Calculated properties

## In2TeO5 [Pnma, no. 62], (012) slab
DFT-r2SCAN results
remark: perhaps lowered by a distortion
surface formation energy: 0.54 J/m²

## AlZnCuK2Te4 [I222, no. 23]
r2SCAN+rVV10 results
Wulff-averaged surface energy: 0.36 J/m²
Wulff area fraction of the main facet family: 39 %
flatness of the Wulff polyhedron: 1.12
elongation of the Wulff shape: 1.35
degree of sphericity of the equilibrium crystal habit: 0.92
formation energy at a particle size of 5 nm: -0.666 eV/atom

## GaIn12Ag5Zr30 [I422, no. 97]
DFT-PBEsol results
cell volume per atom: 21.3 Å^3/atom

## Ti2BC [C2/m]
DFT-r2SCAN results
cell volume per atom: 10.7 Å^3/atom

## Cd2HgS3 [Cc, no. 9]
r2SCAN+rVV10 results
magnetic moment per atom: 0.00 μB/atom

## Ba5Sb3 [P63/mcm, no. 193]
r2SCAN+rVV10 results
elongation of the Wulff shape: 1
flatness of the Wulff polyhedron: 1.2
Wulff-averaged surface energy: 0.61 J/m²
formation energy at a particle size of 5 nm: -1.062 eV/atom
degree of sphericity of the equilibrium crystal habit: 0.96
relative area of the {0001} form in the equilibrium morphology: 13 %

## Mg8V15AsO31N [P1]
r2SCAN+U results
D_calc: 4.28 g/cm³
energy above the convex hull of competing phases: 45 meV atom⁻¹

## PtFe3 [Pm-3n, no. 223], (310) slab
DFT-r2SCAN results
surface formation energy: 2.27 J/m²

## Ti5PdTe10 [Cm, no. 8]
DFT-r2SCAN results
incompressibility: 34 GPa

## InAlTe2 [I4/mcm]
r2SCAN+rVV10 results
magnetic moment per atom: 0.00 μB/atom

## PdMg2Te2 [I-42d, no. 122]
r2SCAN+rVV10 results
cell volume per atom: 23.4 Å^3/atom

## GaInPtYb [Pnma, no. 62]
DFT-r2SCAN results
D_calc: 11.30 g/cm³
energy above the convex hull of competing phases: 5 meV atom⁻¹

## CsNa5Lu10O18 [C2/m]
DFT-r2SCAN results
E_form: -3.24 eV/atom

## Ni6Ge3Sb [Pmc21, no. 26], (010) slab
RPBE results
RPBE ΔE_ads(*H): -0.32 eV
RPBE ΔE_ads(*S): -0.87 eV
hydrogen adsorption energy minus sulfur adsorption energy calculated with the RPBE functional: 0.55 eV

## Al4InZnAs5Te [Pmn21, no. 31]
DFT-HSE06 results
hole Fermi surface complexity factor (HSE06): 1.2
smallest eigenvalue of the HSE06 hole effective mass tensor: 0.20 m_0
largest eigenvalue of the HSE06 hole effective mass tensor: 12.57 m_0
minimum vertical separation between the two highest valence bands near the VBM (HSE06): 0.08 eV
assured HSE06 complexity factor for holes: 1.2
assured DOS mass m_d* for holes from HSE06: 0.54 m_0

## TaTiS [P4/nmm, no. 129]
DFT-r2SCAN results
magnetic moment per atom: 0.00 μB/atom

## LaFe4P2 [P42/mnm], (201) surface
DFT-r2SCAN results
surface formation energy: 1.44 J/m²

## TiW2Au [P42/mmc], (001) surface
DFT-r2SCAN results
surface formation energy: 2.47 J/m²

## BeO [P42/mnm]
DFT-r2SCAN results
calculated band gap E_g: 8.06 eV
experiment: BeO (wurtzite, P63mc): band gap 10.6 eV

## Sc4AsSe4 [I4/m, no. 87]
DFT-r2SCAN results
shear modulus μ: 46 GPa
tensile modulus: 112 GPa

## NiCo2Nb3Si3 [Pnma, no. 62]
DFT-r2SCAN results
cell volume per atom: 13.2 Å^3/atom

## YPrSiO4Te [Pbcm, no. 57]
DFT-HSE06 results
remark: 4f levels left out
calculated E_g (direct): 2.93 eV
calculated band gap in the presence of spin-orbit coupling: 2.88 eV

## Ru2PbTlO7 [Imma, no. 74], (010) slab
DFT-r2SCAN results
work function: 5.30 eV

## Th6Pr4H6Se15 [P63/m, no. 176]
DFT-r2SCAN results
E_form: -1.81 eV/atom

## CrAl2Bi8Si9O36 [Pm, no. 6]
DFT-r2SCAN results
calculated band gap E_g: 1.88 eV

## SnAl3ScMgNa6O12 [C2, no. 5]
DFT-r2SCAN results
E_form: -2.61 eV/atom

## ZnO [Immm, no. 71]
DFT-HSE06 results
calculated E_g (direct): 2.33 eV
experiment: ZnO (P63mc): band gap 3.37 eV (300 K)

## MgCa2N2 [Cmc21, no. 36]
DFT-r2SCAN results
magnetic moment per atom: 0.00 μB/atom

## NiTiScSi2 [C2/m, no. 12]
DFT-r2SCAN results
mean formation energy of a set of vacancies: 2.26 eV

## Pt2Pd3Ni [P4/mmm, no. 123], (001) slab
DFT-r2SCAN results
surface formation energy: 1.74 J/m²

## Re4Cr4Mo4Si23 [C2, no. 5]
DFT-HSE06 results
calculated E_g (direct): 1.05 eV
calculated band gap in the presence of spin-orbit coupling: 0.83 eV

## SnAl2MgN4 [I-4, no. 82]
DFT-r2SCAN results
incompressibility: 172 GPa